Computed values

At the r2SCAN+rVV10 level, tetragonal Ga2BiAs [I-42d] (remark: with spin-orbit coupling) shows a formation energy with respect to competing phases of 50 meV atom⁻¹.
At the RPBE level, the (10-11) surface of Rh3Se8 [R-3] shows a RPBE-calculated adsorption energy E_ads for OH of 0.63 eV, a RPBE-calculated adsorption energy E_ads for OOH of 3.73 eV and a ΔE_OH* − ΔE_OOH* calculated with RPBE of -3.102 eV.
According to DFT (r2SCAN), HfZr2N2 [C2/m] has a volumetric mass density of 8.99 g/cm^3, a formation energy with respect to competing phases of 28 meV atom⁻¹, a cohesive energy (E_coh) of 7.05 eV atom⁻¹ and a density of states at the Fermi level of 0.40 per eV per atom.
According to DD-r2SCANH with spin-orbit coupling, ZnGa2GeN4 [Pmn21] has a calculated electronic band gap of 3.7 eV. Experiment gives ZnGa2GeN4 (alloy, P63mc) a band gap of 3.02 eV.
At the r2SCAN+rVV10 level, the (10-1) surface of HfZr3S6 [C2/m] shows an E_vac − E_F of 4.1 eV.
At the r2SCAN0 level, triclinic Sr8LaZr7O24 [P-1] shows a V/N of 14 Å3/atom.
According to DFT (r2SCAN), the (0001) surface of Zr3Ti2Al3 [P63/mcm] has a surface energy γ of 1.8 J/m².
According to r2SCAN+rVV10, monoclinic AgSn2As3 [Cc] has an elongation of the Wulff shape of 1.1 and an equilibrium morphology sphericity of 0.96.
According to hybrid DFT (HSE06), rhombohedral NaLaSe2 [R-3m] has a calculated electronic band gap of 2.8 eV.
According to RPBE, the (114) surface of D023 MnPd3 [I4/mmm] has a RPBE molecular adsorption energy of O2 of -0.87 eV.
According to G₀W₀@r2SCAN, with the vacuum from r2SCAN, the (100) face of orthorhombic ZnSiN2 [Pna2_1] has a depth of the G0W0 quasiparticle conduction band edge below the vacuum level of 2.36 eV and an ionisation energy of the most stable surface (G₀W₀) of 7.60 eV.
According to DFT (PBEsol), Zr4MoC5 [R-3m] has a total magnetic moment per atom of 0.0 μB per atom.
According to DFT (r2SCAN), Sc2Mo [Cmme] has a V/N of 21 Å3/atom.
According to r2SCAN+rVV10, orthorhombic KBaVO4 [Pnma] has a volumetric mass density of 4.16 g/cm^3, a formation energy with respect to competing phases of -23 meV atom⁻¹ and a cohesive energy (E_coh) of 5.70 eV atom⁻¹.
According to DFT (r2SCAN), cubic Er6Cu16Al7 [Fm-3m] has a shear modulus of 62 GPa and a Young modulus of 156 GPa.
According to B3LYP, cubic Si28BC3 [I-43m] has a total magnetic moment per atom of 0.0 μB per atom.
At the r2SCAN+rVV10 level, rhombohedral Ta2W2O11 [R-3m] shows an incompressibility of 59 GPa.
According to the study of adsorption in HSE06+D4 (starting from r2SCAN's structures), the (110) face of half-Heusler LiMgAs has an energy of adsorption of CO from the D4-corrected HSE06 hybrid functional of -0.44 eV.
At the DFT (r2SCAN) level, the (101) face of orthorhombic ScMoGe [Pnma] shows a H2O adsorption energy (r2SCAN) of -0.98 eV, a NH3 adsorption energy (r2SCAN) of -1.14 eV and a H2O adsorption energy minus NH3 adsorption energy with the r2SCAN meta-GGA functional of 0.162 eV.
At the r2SCAN+D4 level, monoclinic Nb4Rh2Te13 [C2/m] shows a volumetric mass density of 6.90 g/cm^3, a formation energy with respect to competing phases of 40 meV atom⁻¹ and a density of states at the Fermi level of 0.16 per eV per atom.
According to DFT (r2SCAN), the (010) face of orthorhombic CaMg3Cu [Cmmm] has an E_vac − E_F of 2.8 eV.
According to r2SCAN+rVV10, the (100) surface of Pb2InI5 [I4/mcm] has a surface energy γ of 0.2 J/m².
At the DFT (r2SCAN) level, the (121) face of orthorhombic Pd4GaSi [Pmc2_1] shows a surface energy γ of 1.5 J/m².
At the DFT (r2SCAN) level, a F interstitial in hexagonal Hf2Se [P6_3/mmc] shows a binding energy for single-F insertion of 3.57 eV, an excess volume of the cell with one added F atom over the pristine cell of 7.0 Å^3 and a change in total magnetic moment of the cell on adding one F atom of 0.00 μB.
At the the study of a defect (r2SCAN+rVV10, against HSE06's band edges) level, a Br interstitial in monoclinic Cd2Sn2SbAs3 [C2] shows a mid-gap defect formation energy in the most favourable chemical-potential limit of 2.15 eV and an interstitial formation energy at mid-gap (elemental reference) of 0.67 eV.
At the hybrid DFT (HSE06) level, hexagonal NaNbO2 [P6_3/mmc] shows a calculated E_g^dir of 2.41 eV.
According to hybrid DFT (HSE06), triclinic ScIn17Al6O36 [P1] has a calculated electronic band gap of 3.5 eV.
According to GW (G₀W₀@r2SCAN), La2Si3O9 [P63/m] (start: r²SCAN) has a calculated electronic band gap of 7.8 eV.
At the DFT (r2SCAN) level, hexagonal InMo3S3 [P6_3/m] shows a total magnetic moment per atom of 0.0 μB per atom.
At the DFT (r2SCAN) level, the (101) face of monoclinic Ga24Ge5O46(CO2) [P2/m] shows a valence band maximum below the vacuum level of 7.7 eV.
At the r2SCAN+rVV10 level, tetragonal Cu7Au [P4/mmm] shows a total magnetic moment per atom of 0.0 μB per atom.
At the DFT (r2SCAN) level, triclinic Ag8Pd(BC4N4)7(CN)4 [P1] (remark: the magnetic order is undecided) shows a total magnetic moment per atom of 0.0 μB per atom.